{"formula": "GaNb3Si5 (2 0 -1)", "sg": "C2", "xc": "r2SCAN", "E_surf [J/m^2]": 1.96}
{"formula": "PdIr5Ta2", "sg": "P4/mmm", "xc": "r2SCAN", "D_calc [g/cm3]": 19.96, "energy relative to competing phases [meV atom⁻¹]": 41, "cohesive energy Ec [eV/atom]": 7.62, "density of states at the Fermi level [per eV per atom]": 0.35}
{"formula": "Sr3P2O", "sg": "P4/mbm", "xc": "r²SCAN+rVV10", "shear modulus [GPa]": 40, "elastic modulus (E) [GPa]": 99}
{"formula": "NiHf6Te8", "sg": "R-3", "case": "neutral Ni vacancy, Ni-rich", "xc": "r2SCAN", "E_f [eV]": 0.74}
{"formula": "Ca2MgMoO6", "sg": "P21/c", "xc": "PBEsol", "K0 [GPa]": 144}
{"formula": "Bi6O8Se", "sg": "P4/mmm", "xc": "HSE06", "calculated VBM–CBM gap [eV]": 0.63}
{"formula": "SrNbON", "sg": "P63mc", "xc": "HSE06", "calculated VBM–CBM gap [eV]": 0.65}
{"formula": "Au3LaO6", "sg": "C2/c", "xc": "r2SCAN", "atomic volume [Å³ per atom]": 14.6}
{"formula": "H12O3Cd3Cl4I6F2", "sg": "Cm", "xc": "HSE06", "calculated VBM–CBM gap [eV]": 3.27}
{"formula": "Zn3CuMg2 (21-31)", "sg": "R-3m", "xc": "r2SCAN", "E_surf [J/m^2]": 1.24}
{"formula": "BP", "sg": "P42/mnm", "experiment": "BP (F-43m): bulk modulus = 172 GPa", "xc": "r2SCAN", "K0 [GPa]": 156}
{"formula": "ordered Ge0.6875Si0.3125O2", "sg": "P-4", "xc": "r2SCAN", "splitting between the lowest and next conduction bands at the conduction band minimum [eV]": 1.47, "minimum energy spacing between the highest and second-highest valence bands near the band edge [eV]": 0.00, "effective hole mass mh* along the direction of smallest mass [m_0]": 13.92, "hole effective mass in the heaviest direction [m_0]": 17.18, "splitting between the spin-up and spin-down valence band maxima [eV]": 0.00, "energy separation between the highest and second-highest valence bands at the VBM k-point [eV]": 0.03}